Simulation summary

- hexagonal Ni2In (space group P63/mmc), at 2 GPa: LDA volume 13.0 Å³/atom [experiment: Ni2In (P63/mmc) at ambient pressure: volume 13.56 Å³/atom (diffraction)]
- rhombohedral InAlN2 (space group R-3m): PET-OMat-S (machine-learned potential) formation energy -0.37 eV/atom
- tetragonal Zr2Tl3Al3 (space group P-4m2): PW91 density of states within about 0.2 eV of the Fermi level 0.512 states/eV per atom
- rhombohedral PbSnI6 (space group R3): vdW-DF-cx calculated smallest direct gap 0.650 eV
- marcasite-type OsP2, +1.6% uniaxial strain along [010]: PBE lowest optical phonon at the zone centre (negative if imaginary) 150.5 cm⁻¹
- alpha-quartz SiO2: HSE06@PBE calculated smallest direct gap 7.971 eV [experiment: SiO2 (P42/mnm): optical gap 8.75 eV (single crystal, 290 K, optical absorption threshold)]
- Cu2V2O7 (space group C2/m): rSCAN magnetic moment 0.00 μB/atom
- orthorhombic Si2CN4 (space group Aea2): PBEsol longest distance from Si to its first shell of neighbours 1.739 Å
- K2PtSeS (space group Pmmm), -2.4% biaxial strain in the (001) plane: PBE0@PBE calculated band gap 2.77 eV
- tetragonal HfSn5N8 (space group I-4): PET-OMat-S (machine-learned potential) volume 15.6 Å³/atom
- Ga5ScN6 (space group P3m1): PET-OMAD-S+D3(BJ) (machine-learned potential) lowest optical phonon at the zone centre (negative if imaginary) 58.00 cm⁻¹
- ilmenite-type ZnGeO3 (space group R-3), +1% uniaxial strain along [1-100]: PBE (remark: doubtful) hole mass (harmonic mean over directions) 2.165 m_e
- SrZrN2 (space group R-3m), -1.6% biaxial strain in the (0001) plane: LDA lowest optical phonon at the zone centre (negative if imaginary) 121.7 cm⁻¹
- Ga3As2N, 2D form, on the lattice of Ga3P2N: HSE03 electron affinity 3.21 eV
- orthorhombic KLaTi2O6 (space group Amm2), +1% biaxial strain in the (001) plane: PBEsol energy relative to the unstrained cell 2.560 meV/atom, mean in-plane stress, positive in tension 3.684 GPa
- SnTiS2Se2 (space group P3m1), -0.5% biaxial strain in the (0001) plane: rVV10 strain normal to the (0001) plane 0.402 %
- orthorhombic Pb2ZrTiO6 (space group Imm2), +0.75% shear strain between [001] and [010]: PBE calculated band gap 2.33 eV
- tetragonal SnZn3Te4 (space group P4/mmm), at 2 GPa: r2SCAN change in volume -3.304 %
- Ta4Nb3C7 (space group R3m), +1% biaxial strain in the (0001) plane: PBEsol volume 11.1 Å³/atom
- Zn3SO2 (space group Cmc21), +1.5% biaxial strain in the (001) plane, other dimensions held: PBE electron effective mass 0.15 m_e
- monoclinic SnGe3S4 (space group Cm): r2SCAN (remark: doubtful: it includes the strain energy of another functional's geometry) formation energy -0.23 eV/atom
- monoclinic V2TaTiC4 (space group P2/c), -1.5% biaxial strain in the (100) plane: PBE longest distance from V to its first shell of neighbours 2.124 Å, strain normal to the (100) plane 0.926 %
- hexagonal Zn4InGaO7 (space group P6_3/mmc), -1.2% biaxial strain in the (0001) plane: PBE electron effective mass 0.17 m_e
- tetragonal Pt2Cu3 (space group I4/mmm): EAM (force field) shear modulus (Hill average) 51.59 GPa, Young's modulus (Hill average) 139.1 GPa, elastic constant C11 216.5 GPa, elastic constant C12 101.2 GPa, elastic constant C13 136.8 GPa, elastic constant C33 186.7 GPa
- demicheleite-(Cl) (BiSCl), -4.5% uniaxial strain along [010], other dimensions held: PBE+D3(BJ) mean distance to the nearest neighbour 2.741 Å, shortest distance from Bi to its first shell of neighbours 2.649 Å, longest distance from Bi to its first shell of neighbours 2.924 Å
- rhombohedral MgCeRu2O6 (space group R32), at 2 GPa: PBEsol magnetic moment 0.19 μB/atom
- tetragonal Ni2PtPd (space group P4/mmm): PBE density 13.05 g/cm³, mean distance to the nearest neighbour 2.633 Å, lattice constant a 2.716 Å, lattice constant c 7.223 Å, mean distance from the Ni site to its 12 nearest neighbours 2.663 Å
- orthorhombic Fe2CoPtNi8 (space group Amm2): PBEsol longest distance from Pt to its first shell of neighbours 2.553 Å
- rock-salt YAs, -0.75% uniaxial strain along [001]: CHGNet 0.3.0 (machine-learned potential) lowest optical phonon at the zone centre (negative if imaginary) 101.9 cm⁻¹
- InAlO3 (space group C2/m), at 2 GPa: PBE lattice constant a 12.94 Å, lattice constant b 3.186 Å, lattice constant c 5.956 Å, density 5.233 g/cm³, mean distance to the nearest neighbour 1.849 Å, shortest distance from Al to its first shell of neighbours 1.761 Å
- monoclinic Al2Hf2O7 (space group C2/m): r2SCAN volume 12.2 Å³/atom
- orthorhombic Ti2SiGe (space group Pmma): r2SCAN lattice constant a 6.379 Å, lattice constant b 3.560 Å, lattice constant c 6.167 Å, density 4.658 g/cm³, mean distance to the nearest neighbour 2.601 Å, shortest distance from Ge to its first shell of neighbours 2.601 Å